| Compound | Symmetry | System | Functional | Remark | Result | measured |
|---|---|---|---|---|---|---|
| monoclinic PtNi3GeSi3 | Pm | - | MACE-MPA-0 (machine-learned potential) | without LO-TO splitting | maximum zone-center phonon frequency (no LO-TO splitting) 393 1/cm | - |
| trigonal Co2Ni | P-3m1 | - | r²SCAN | - | D(E) averaged from about 0.2 eV below to about 0.2 eV above EF 0.875 states/eV per atom; mean Fermi velocity ⟨vF⟩ 3.556 10⁵ m/s; spin polarization P close to the Fermi level -70.02 %; largest local spin magnetic moment μ_spin 1.851 μB | - |
| tetragonal Y3Si6N11 | P4bm | (001) in-plane biaxial strain of -1.5% | HSE06@PBE | - | calculated electronic band gap 4.5 eV | - |
| trigonal ordered HgS0.25Se0.25Te0.5 | P3m1 | - | PET-OMat-S (machine-learned potential) | - | bulk modulus K 38 GPa | - |
| gallium mononitride | - | - | PET-OMat-S (machine-learned potential) | - | lowest ω_opt(Γ) (< 0 if imaginary) 147.0 1/cm | - |
| SnSi4C5 | R3m | - | GFN1-xTB (tight binding) | - | reciprocal of the direction-averaged inverse hole effective mass 1.187 m0; Hill shear modulus 122.1 GPa; isotropic Young's modulus in the Voigt–Reuss–Hill (VRH) scheme 304.2 GPa; elastic modulus C11 396.6 GPa; elastic modulus C12 127.8 GPa | - |
| tetragonal Pt3Fe | P4/mmm | - | LDA | - | mean atomic volume 14 Å^3/atom | Pt3Fe (Pm-3m): volume = 14.42 Å³/atom (diffraction) |
| monoclinic ordered Ga0.75Al0.25N | Pm | (001) in-plane biaxial strain of -2.25% | GLLB-SC | - | effective mass of electrons 0.23 m0 | - |
| orthorhombic Cu6InBi | Pmm2 | (001) in-plane biaxial strain of -1.5% | PBE | - | D(E) averaged from about 0.2 eV below to about 0.2 eV above EF 0.301 states/eV per atom; energy difference ΔE with respect to the unstrained lattice 2.460 meV per atom; mean in-plane normal stress in the tension-positive convention -1.442 GPa | - |
| trigonal ordered PbHgS1.5Se0.5 | P3m1 | - | PET-OMat-S (machine-learned potential) | - | mean atomic volume 32 Å^3/atom | - |
| GeSi3O8 | C2/m | - | PBE | - | calculated electronic band gap 3.9 eV | - |
| tetragonal Cd2MgS3 | I-4m2 | in the Cd2MgSe3 lattice | PBEsol | without LO-TO splitting | maximum zone-center phonon frequency (no LO-TO splitting) 293 1/cm | - |